Ba3V4O13 (space group C2/c); HSE06+D3 (remark: of the electrons alone, at long wavelengths); RI 1.79; birefringence Δn 0.0460
KTP-type TlTiO(PO4); r²SCAN0 (remark: of the electrons alone, at long wavelengths); RI 1.94; birefringence Δn 0.0609
alpha-KNO3; r²SCAN (remark: of the electrons alone, at long wavelengths); RI 1.44; birefringence Δn 0.162 [observed: refractive index = 1.335 (at 589 nm, lower of two listed indices), size of the birefringence = 0.172 (niter, single crystal, at 589 nm)]
α-GeSe (space group No. 62); BLYP (remark: it relaxed far from the starting structure; of the electrons alone, at long wavelengths); RI 2.08; birefringence Δn 1.04 [observed: refractive index = 4.25 (at 589 nm)]
rhombohedral B4C; r²SCAN (remark: of the electrons alone, at long wavelengths); RI 2.80; birefringence Δn 0.282 [observed: refractive index = 3.231 (trigonal, at 589 nm)]
CsCl-type TlBr; r²SCAN0 (remark: of the electrons alone, at long wavelengths); RI 2.24; birefringence Δn 0.000 [observed: refractive index = 2.42 (single crystal, at 589 nm)]
trigonal Ca3Ga3TaSi2O14 (space group No. 150); BLYP (remark: of the electrons alone, at long wavelengths); RI 1.85; birefringence Δn 0.0750
tetragonal ZrO2, r2SCAN-optimized structure; r²SCAN with independent particles and HSE06's gap, at 589 nm; RI 2.20; birefringence Δn 0.111 [observed: ZrO2 (phase not stated): size of the birefringence = 0.07; ZrO2 (tetragonal, P42/nmc): refractive index = 2.05 (film, visible region, approximate)]
3C-SiC (space group No. 216); PBE0 (remark: of the electrons alone, at long wavelengths); RI 2.50; birefringence Δn 0.000 [observed: refractive index = 2.7104 (cubic, at 467 nm, 300 K, high purity, defect free); SiC (moissanite, P63mc): size of the birefringence = 0.043 (synthetic)]
Bi3FeMo2O12 (space group C2/c); PBE0 (remark: of the electrons alone, at long wavelengths); RI 2.21; birefringence Δn 0.0965
anglesite (PbSO4) (space group No. 62); BLYP (remark: of the electrons alone, at long wavelengths); RI 1.86; birefringence Δn 0.0366 [observed: refractive index = 1.88 (anglesite, at 589 nm, single value), size of the birefringence = 0.017 (anglesite, at 589 nm, gamma minus alpha)]
chalcopyrite AgGaS2 (space group No. 122); PBE (remark: of the electrons alone, at long wavelengths); RI 2.70; birefringence Δn 0.0354 [observed: refractive index = 2.4 (chalcopyrite), size of the birefringence = 0.053 (single crystal, negative (ne < no))]
monoclinic Eu2W3O12 (space group No. 15); HSE06 (remark: of the electrons alone, at long wavelengths); RI 1.92; birefringence Δn 0.0428
CaTe2O5 (space group P21/c); RPBE (remark: of the electrons alone, at long wavelengths); RI 1.83; birefringence Δn 0.197
olivine LiMnPO4; BLYP (remark: of the electrons alone, at long wavelengths); RI 1.79; birefringence Δn 0.0510 [observed: refractive index = 1.673 (lithiophilite, olivine type, at 589 nm, middle principal value, natural mineral), size of the birefringence = 0.014 (lithiophilite, at 589 nm, approximate maximum birefringence)]
clinopyroxene CaMgSi2O6; revPBE+D3 (remark: of the electrons alone, at long wavelengths); RI 1.73; birefringence Δn 0.0424 [observed: refractive index = 1.695 (powder, white light), size of the birefringence = 0.031 (diopside, at 589 nm)]
scheelite-type PbWO4, r2SCAN-optimized structure; r²SCAN with independent particles and HSE06's gap, at 589 nm; RI 2.23; birefringence Δn 0.0708 [observed: refractive index = 2.16 (tetragonal), size of the birefringence = 0.08 (stolzite, at 589 nm)]
rock-salt CaS, r2SCAN-optimized structure; r²SCAN with independent particles and r²SCAN's gap, at 589 nm; RI 2.31; birefringence Δn 0.000
rock-salt NaCl (space group Fm-3m), on the r2SCAN+rVV10 structure; r²SCAN (remark: of the electrons alone, at long wavelengths); RI 1.56; birefringence Δn 0.000 [observed: refractive index = 1.54 (approximate)]
orthorhombic CuGeO3, at the r2SCAN+rVV10 geometry; r²SCAN+rVV10 with independent particles and HSE06's gap, at long wavelengths; RI 1.89; birefringence Δn 0.156
zinc-blende InP (space group F-43m); r²SCAN+D3 (remark: of the electrons alone, at long wavelengths); RI 3.10; birefringence Δn 0.000 [observed: refractive index = 3.4 (zincblende, 300 K)]
LiFePO4 (space group Pnma); HSE06 (remark: of the electrons alone, at long wavelengths); RI 1.70; birefringence Δn 0.0106 [observed: refractive index = 1.694 (triphylite, at 589 nm, least principal value), size of the birefringence = 0.008 (triphylite)]
CsCl-type CsI; r²SCAN+rVV10 (remark: of the electrons alone, at long wavelengths); RI 1.79; birefringence Δn 0.000 [observed: refractive index = 1.74 (infrared)]
Ag6Mo10O33 (space group P-1); B3LYP (remark: it relaxed far from the starting structure; of the electrons alone, at long wavelengths); RI 1.95; birefringence Δn 0.154
CoTiO3 (space group R-3); PBE+U (remark: of the electrons alone, at long wavelengths); RI 2.50; birefringence Δn 0.213
alpha-Na2MoO4, r2SCAN-D4 optimized structure; r²SCAN (remark: of the electrons alone, at long wavelengths); RI 1.68; birefringence Δn 0.000 [observed: refractive index = 1.714]
Li2SO4·H2O (space group P21); RPBE (remark: of the electrons alone, at long wavelengths); RI 1.46; birefringence Δn 0.0267 [observed: refractive index = 1.46 (powder, at 589 nm, least principal value, grain immersion in white light), size of the birefringence = 0.024 (single crystal, at 1064 nm)]
layered perovskite La2Ti2O7 (space group No. 4), r2SCAN-optimized structure; r²SCAN with independent particles and HSE06's gap, at long wavelengths; RI 2.18; birefringence Δn 0.0546
cubic Sr(NO3)2 (space group No. 205); HSEsol (remark: of the electrons alone, at long wavelengths); RI 1.56; birefringence Δn 0.000 [observed: refractive index = 1.5665 (cubic, at 589 nm)]
scheelite-type PbMoO4; HSEsol (remark: of the electrons alone, at long wavelengths); RI 2.17; birefringence Δn 0.0797 [observed: refractive index = 2.4 (wulfenite, at 589 nm), size of the birefringence = 0.12 (wulfenite, single crystal, at 589 nm)]
MgTe2O5 (space group Pbcn); PBE0 (remark: of the electrons alone, at long wavelengths); RI 1.96; birefringence Δn 0.104
BaGd2ZnO5 (space group Pnma); LDA (remark: of the electrons alone, at long wavelengths); RI 2.22; birefringence Δn 0.0323